Calculated properties

| formula | symmetry | case | functional | remark | result | expt. |
|---|---|---|---|---|---|---|
| AlVO₄ (aluminum vanadium oxide) | F4̄3m | at 3 GPa | SCAN+rVV10 | - | volume 20 Å^3/atom | - |
| intermetallic ScLa₂Ga₃ | P4/mmm | - | DFT-PBEsol | - | lowest q = 0 optical phonon frequency ν_opt (minus sign if imaginary) 70.06 cm-1 | - |
| CsWBr₆ (cesium tungsten bromide) | R3̄m | +1.5% biaxial strain in the (0001) plane | DFT (LDA) | - | volume 30 Å^3/atom | - |
| Hg5S2Se2Te | R3m | - | PET-OMat-S+D3(BJ) (machine-learned potential) | - | volume 29 Å^3/atom | - |
| Zr₃Pt₄Sb₄ (zirconium platinum antimonide) | I4̄2m | - | PET-OMAD-S (machine-learned potential) | - | lowest q = 0 optical phonon frequency ν_opt (minus sign if imaginary) 75.65 cm-1; lattice thermal conductivity (κ_xx + κ_yy + κ_zz)/3 at 300 K 6.437 W/mK; κ_L (⊥ c, 300 K) 6.678 W/mK; c-axis lattice thermal conductivity at 300 K 5.956 W/mK; average lattice thermal conductivity of the isotopically pure crystal at 300 K 6.492 W/mK | - |
| As1 Cs2 Li1 Na3 P1 | Pm | - | SG4 | - | highest Gamma-point phonon wavenumber of the calculated cell 292.9 cm-1; Cs₂Na₃LiAs₂–Cs₂Na₃LiP₂ mixing energy (Pm endmembers as reference) 2.567 meV atom⁻¹ | - |
| SbNbO4 | I41/a | - | MS-B86bl | - | volume 13 Å^3/atom | SbNbO4 (Pna21): volume 13.47 Å³/atom (diffraction) |
| K₂NaIrH₆ (potassium sodium iridium hydride) | Fm3̄m | -0.8% biaxial strain in the (110) plane | DFT-PBEsol | - | lowest q = 0 optical phonon frequency ν_opt (minus sign if imaginary) 123.9 cm-1; one-third of the trace of the high-frequency dielectric tensor 3.547; long-wavelength index of refraction (isotropic average) 1.883 | - |
| Cl5 Cs2 I1 Te1 | I4mm | - | DFT-PBEsol | - | enthalpy of formation -1.3 eV per atom | - |
| ScGaAl2N4 | Pm | at 4 GPa | DFT (LDA) | - | calculated band gap 3.1 eV | - |
| pyrite-type PtSb2 | Pa-3 | - | mBEEF | - | electronic DOS in a window of about ±0.4 eV centered on the Fermi energy 0.147 states/eV per atom | - |
| RbRhTe₂ (rubidium rhodium telluride) | R3̄m | - | DFT-PBEsol | - | enthalpy of formation -0.6 eV per atom | - |
| Ba₃SrGa₄Si₄ (barium strontium gallium silicide) | P6̄m2 | -1.5% uniaxial strain along [0001] | DFT-PBEsol | - | lowest q = 0 optical phonon frequency ν_opt (minus sign if imaginary) 27.38 cm-1 | - |
| intermetallic Ni₈Sn | I4/mmm | +1.5% biaxial strain in the (001) plane | DFT (r2SCAN) | - | ε_zz (z normal to the (001) plane) -1.787 % | - |
| ordered GaP₀.₄As₀.₆ | R3m | - | hybrid DFT (HSE06) | - | calculated band gap 1.8 eV | GaP0.4As0.6 (alloy, F-43m): band gap 1.91 eV (300 K) |
| intermetallic Ti₂ZnAl₃ | R3̄m | - | hybrid DFT (HSE06) | doubtful: a missing or small moment may come from starting with too little spin, or none | electronic DOS in a window of about ±0.2 eV centered on the Fermi energy 0.420 states/eV per atom | - |
| Br2 Cl1 I1 | C2/m | -1.5% biaxial strain in the (001) plane | HSE06+D3 | without LO-TO splitting | highest optical phonon frequency at Γ 278 cm-1 | - |
| Cl2 Hg2 P1 | C2/m | - | HSE06+BSE | - | index of refraction at 589 nm (excitons included) 2.887 | - |
| intermetallic Sc₂RuZn₂ | I4/mmm | - | DFT-PBEsol | doubtful | electronic DOS in a window of about ±0.2 eV centered on the Fermi energy 0.315 states/eV per atom | - |
| MgHg4Se2Te3 | I-4m2 | - | WC | - | enthalpy of formation -0.4 eV per atom | - |
| LaTaNbRu3 | I4/mmm | - | BEEF-vdW | - | volume 18 Å^3/atom | - |
| intermetallic Nb₂Pd₃ | Immm | +3% uniaxial strain along [010] | DFT-PBEsol | without LO-TO splitting | highest optical phonon frequency at Γ 204 cm-1 | - |
| BaTiN₂ (barium titanium nitride) | P4/nmm | - | PET-OMAD-S (machine-learned potential) | - | lowest q = 0 optical phonon frequency ν_opt (minus sign if imaginary) 109.0 cm-1 | - |
| B1 Cl2 K1 O3 Zn2 | R32 | - | PBE0 | - | lowest q = 0 optical phonon frequency ν_opt (minus sign if imaginary) 46.30 cm-1 | - |